Simulation summary

lithium thiogallate (LiGaS2) in Amm2 was studied in DFT (r2SCAN) (remark: doubtful), where its hole mass (harmonic mean over directions) equals 1.577 m_e.

Within HSEsol, Au2GaSb2 in Cmc2_1 is found to have a calculated band gap of 0.0 eV.

Ag4Cu3Al in I4/mmm (uniaxial [001] strain of +3.6%, laterally clamped) was studied in DFT (r2SCAN), where its density of states within about 0.2 eV of the Fermi level equals 0.281 states/eV per atom, its energy relative to the unstrained cell equals 8.076 meV/atom and its uniaxial stress, positive in tension equals 4.617 GPa.

In the lab, unstrained TiSe2 (1T, normal state (1x1x1), P-3m1) shows a band gap of 0.08 eV (300 K, ARPES). titanium diselenide (TiSe2) in P6_3mc ((0001)-plane biaxial strain: +1.6%, cell clamped out of plane) was studied in N12, where its calculated band gap equals 0.0 eV.